Computed values

According to DFT-PBEsol, triclinic RbScGeBr3Cl3 [P1, No. 1] has a VRH shear modulus G of 4.66 GPa, a Young's modulus E in the Hill approximation of 12.62 GPa, a maximum phonon frequency at Γ (simulation cell) of 296.7 1/cm, an energy relative to the composition-weighted average of RbScGeCl6 and RbScGeBr6 in their P312 forms of -0.757 meV per atom, a ν (Hill average) of 0.352 and an aggregate compressional wave velocity VP of 2.579 km/s.

According to DFT (r2SCAN), cubic Sr6ZrO8 [Fm-3m, No. 225] (at 2 GPa) has a lattice parameter a of 10.09 Å, a volumetric mass density of 4.811 g/cm3, a mean distance to the closest neighbouring atom of 2.343 Å, a smallest first-neighbour distance of oxygen of 2.137 Å, a distance from O to its farthest first-shell neighbor of 2.523 Å and a (V − V0)/V0 of -2.029 %.

At the SCAN+rVV10 level, tetragonal NiGe [P4/nmm, No. 129] (-4.5% (110) biaxial strain) shows a theoretical bandgap energy of 0.00 eV.

At the DFT (r2SCAN) level, trigonal InGaPBi [P3m1, No. 156] (remark: without LO-TO splitting) shows a highest Γ-point phonon frequency of 320 1/cm.

At the DFT (r2SCAN) level, hexagonal LaPtZn [P63/mmc, No. 194] shows a volumetric mass density of 9.881 g/cm3, a mean distance to the closest neighbouring atom of 2.789 Å, a lattice parameter a of 4.448 Å, a c-axis lattice parameter of 7.835 Å and an average La-site bond length (12 nearest neighbors) of 3.230 Å.

According to MS2, cubic BaSrAuAs [F-43m, No. 216] has a harmonic mean of the directional hole effective masses of 0.221 m0.

In experiments on Mn (P4132), the band gap is 0 eV (a metal, no gap). According to hybrid DFT (HSE06), Mn [Fm-3m] has a theoretical bandgap energy of 0.00 eV.

Measurements on CO2 (Pa-3) find a volume of 14.82 Å³/atom (150 K, diffraction). At the DFT (r2SCAN) level, monoclinic CO2 [C2, No. 5] shows an atomic volume of 9.1 Å3/atom.